Calculated properties

C6H8B2O4 (space group P-1), +2.4% biaxial strain in the (010) plane, other dimensions held by rVV10 -> strain energy E$_s$ 2.578 meV/atom, half-trace of the in-plane stress tensor (compression negative) 1.779 GPa
Zr2NbB4 (space group Immm) by PBEsol -> formation enthalpy -0.84 eV per atom
Hf2VS6 (space group R-3) by HSE12s -> magnetic moment 0.15 μ_B/atom
CaGeH$_6$ (space group R$\bar{3}$) by rMS-RPBEl -> mean atomic volume 11.4 Å3/atom
manganese aluminum boride MAB phase, +1% [001] uniaxial strain by HISS (remark: doubtful: the run may have ended in a false, metastable or unconverged electronic or spin state) -> density of states N(E) averaged over approximately E$_F$ ± 0.2 eV 0.224 states/eV per atom, spin polarization near the Fermi level -33.30 %, maximum local spin moment 1.095 μ_B, strain energy E$_s$ 1.081 meV/atom, uniaxial stress (tension positive) 4.311 GPa; vs measured: unstrained Mn2AlB2 (Cmmm): ordered moment 0.71 μB (for Mn, 1.6 K, neutron powder diffraction)
PuZn$_2$ (space group Fd$\bar{3}$m) by HSE06 -> magnetic moment 1.92 μ_B/atom
MgHg$_3$STe$_3$ (space group R3m) by PET-OMat-S (machine-learned potential) (remark: without LO-TO splitting) -> highest Γ-point phonon frequency 256 1/cm
CaHfNb$_2$O$_8$ (space group I$\bar{4}$m2) by HSE06+BSE -> ground-state direct-exciton binding energy 0.626 eV, reflectivity at 589 nm 12.19 %, RI at 589 nm 2.073
Mo$_4$NiGaS$_8$ (space group F$\bar{4}$3m) by r2SCAN -> minimum optical phonon frequency ω$_{min}$ at the Γ point (imaginary modes negative) 136.0 1/cm
TiRuCN (space group R3m) by r2SCAN -> formation enthalpy -0.56 eV per atom
La$_2$TiN$_2$Te$_2$ (space group I4/mmm) by r2SCAN -> density 6.582 g/cc, mean distance to the closest neighbouring atom 2.524 Å, cell length a 4.181 Å, lattice parameter c 17.58 Å, average first-shell bond length around the Te site 3.012 Å
WTl<sub>2</sub>Br<sub>6</sub> (space group Fm-3m, cubic) by LDA -> calculated band-gap energy 0.00 eV
Y2Hf2Ni3 (space group R-3m) by PBEsol -> formation enthalpy -0.32 eV per atom
YAuOSe (space group Cmme) by PBEsol -> mean atomic volume 18.2 Å3/atom
CrOsCo4Al2 (space group R-3m) by PET-OMat-S (machine-learned potential) -> minimum optical phonon frequency ω$_{min}$ at the Γ point (imaginary modes negative) 119.9 1/cm
Mg$_5$ZnS$_4$Te$_2$ (space group P3m1) by PET-MAD-S 1.6+D3(BJ) (machine-learned potential) -> Hill shear modulus 17.66 GPa, Young's modulus E in the Hill approximation 47.52 GPa, elastic tensor component C$_{11}$ 77.37 GPa, elastic tensor component C$_{12}$ 39.07 GPa, elastic tensor component C$_{13}$ 36.09 GPa, elastic tensor component C$_{33}$ 83.73 GPa
SiSe2 (space group P-3m1), -1% uniaxial strain along [11-20] by MACE-MPA-0+D3(BJ) (machine-learned potential) -> strain energy E$_s$ 0.861 meV/atom, uniaxial stress (tension positive) -1.345 GPa
MoTi$_2$NbN$_4$ (space group R3m) by SevenNet-0 (machine-learned potential) -> mean atomic volume 10.2 Å3/atom
PtZrSnSe$_6$ (space group P312) by rev-vdW-DF2 (remark: without LO-TO splitting) -> highest Γ-point phonon frequency 223 1/cm
CsLiCdSe$_2$ (space group Cm) by PBEsol (remark: doubtful: it relaxed to a cell whose proportions differ from the given one's by over 8%) -> calculated band-gap energy 1.61 eV
K3Li2Nb5O15 (space group P4/mbm), +3% biaxial strain in the (110) plane by PET-OMat-S+D3(BJ) (machine-learned potential) -> mean atomic volume 13.7 Å3/atom
PuGe$_2$ (space group C2/c), +2.25% [001] uniaxial strain by HSE06 -> magnetic moment 0.00 μ_B/atom
TaCu4Al3 (space group P4/mmm) by PBEsol (remark: without LO-TO splitting) -> highest Γ-point phonon frequency 308 1/cm
SnPbSeTe (space group P4/nmm) by rev-vdW-DF2 -> density 7.190 g/cc, mean distance to the closest neighbouring atom 3.042 Å, cell length a 4.426 Å, lattice parameter c 12.56 Å, mean Pb-site bond distance (CN = 3) 3.128 Å